Compound  Space group  System  Functional  Remark  Result  observed
vacancy-ordered double perovskite Cs2GeCl6  -  -  GGA-PBE  -  calculated band gap 2.19 eV  -
Sr3La2W2O12  R-3  -  HSE06 hybrid DFT  -  calculated band gap 4.74 eV  -
LaWRu4Ge3  I4mm  -  r2SCAN meta-GGA  -  density 10.41 g/cm³; energy above competing phases 20 meV/atom; cohesive energy 5.87 eV/atom; states at Fermi level 0.41 per eV per atom  -
TiVGeC  P6_3mc  -  r2SCAN meta-GGA  -  volume 12.5 Å³ per atom  -
Tl2TeCl4  I4/mmm  -  r2SCAN meta-GGA  -  formation energy -0.92 eV per atom  -
AlSCl  Pca2_1  -  DD-RSH-CAM  -  calculated excess of the least direct gap over the band gap by DD-RSH-CAM 0.08 eV  -
V3GaB5  P-6m2  -  GGA-PBE  -  formation energy -0.68 eV per atom  -
Ni4CuZn3  P4/mmm  -  r2SCAN meta-GGA  -  volume 11.4 Å³ per atom  -
VSeS  P3m1  -  r2SCAN meta-GGA  the magnetic order is undecided  magnetic moment 0.35 μB per atom  -
BiFeO3  Ima2  -  r2SCAN+U  -  largest atomic moment 3.89 μB; magnetisation 0.00 T; lead of parallel spins over the best other order -208 meV per magnetic atom  BiFeO3 (R3c): saturation magnetisation = 0.0146 T (nanostructure, 300 K, weak ferromagnetism, nanocrystalline film, from hysteresis loop); BiFeO3 (perovskite, R3c): ordered moment = 3.7 μB (for Fe, neutron diffraction)
LuPd2Al  Cmcm  -  r2SCAN meta-GGA  -  formation energy -0.92 eV per atom  -
CuBe2AlSe4  Pc  -  HSE06 hybrid DFT  -  formation energy -0.85 eV per atom  -
Li7NiN2  R-3m  -  r2SCAN meta-GGA  -  volume 14.1 Å³ per atom  -
CrOsCu  P-3m1  -  GGA-PBE  -  formation energy 0.13 eV per atom  -
Ba3Cr2O8  C2  -  r2SCAN meta-GGA  -  volume 15.7 Å³ per atom  Ba3Cr2O8 (R-3m): volume = 15.74 Å³/atom (diffraction)
monoclinic NiP2  -  -  GGA-PBE  -  volume 14.9 Å³ per atom  volume = 14.59 Å³/atom (diffraction)
MgMnGe  P4/nmm  -  GGA-PBE  -  volume 16.3 Å³ per atom  volume = 17.21 Å³/atom (diffraction)
KAgO  Cmc2_1  -  r2SCAN meta-GGA  -  volume 24.8 Å³ per atom  KAgO (I-4m2): volume = 22.34 Å³/atom (diffraction)
CsYCoSe3  Cmcm  -  r2SCAN+rVV10  -  density 4.90 g/cm³; energy above competing phases -10 meV/atom; cohesive energy 4.51 eV/atom  -
NbCoPd2  I4/mmm  -  r2SCAN meta-GGA  the magnetic order is undecided  largest atomic moment 1.77 μB; magnetisation 0.00 T; size of the spin polarisation at Fermi level 0.0 %; lead of parallel spins over the best other order -4 meV per magnetic atom  -
KCa(CO3)F  P-6m2  -  HSE06 hybrid DFT  -  magnetic moment 0.00 μB per atom  -
t-HfO2  -  -  r2SCAN meta-GGA  -  density 10.50 g/cm³; energy above competing phases 48 meV/atom; cohesive energy 7.77 eV/atom  HfO2 (monoclinic, P21/c): cohesive energy = 7.6959 eV per atom (0 K); HfO2 (tetragonal, P42/nmc): density = 10010 kg/m³
NaCuSe  P4/nmm  -  r2SCAN meta-GGA  -  density 4.90 g/cm³; energy above competing phases 41 meV/atom; cohesive energy 3.22 eV/atom  -
LuThPt2  Pmmn  -  r2SCAN meta-GGA  -  volume 22.8 Å³ per atom  -
CaLu2Ag2S5  C2/m  -  HSE06 hybrid DFT  -  calculated band gap 2.38 eV  -
CaGd2O4  Cmcm  -  r2SCAN meta-GGA  -  density 6.76 g/cm³; energy above competing phases 92 meV/atom; cohesive energy 6.56 eV/atom  -
LaNi4RhH6  P3m1  -  r2SCAN meta-GGA  -  volume 9.1 Å³ per atom  -
CsPbBiF6  P-1  gap: HSE06, wavelength: 589, thickness: 500  r2SCAN meta-GGA  -  calculated Kane energy of the transition across the least direct gap 0.00 eV  -
MoCl3  P6_3/mcm  element: Mo  PBEsol+U+V  -  mean U by linear response 3.66 eV; mean V to the ligands by linear response 0.41 eV; d share of the valence-band top by PBEsol+U+V 50 %  -
LiLaEuCd  F-43m  -  r2SCAN meta-GGA  -  magnetic moment 0.00 μB per atom  -
Ca3CrSbO3  P6_3/m  -  r2SCAN+rVV10  -  formation energy -2.35 eV per atom  -
CoHf2O5  Cmcm  -  GGA-PBE  -  formation energy -2.70 eV per atom  -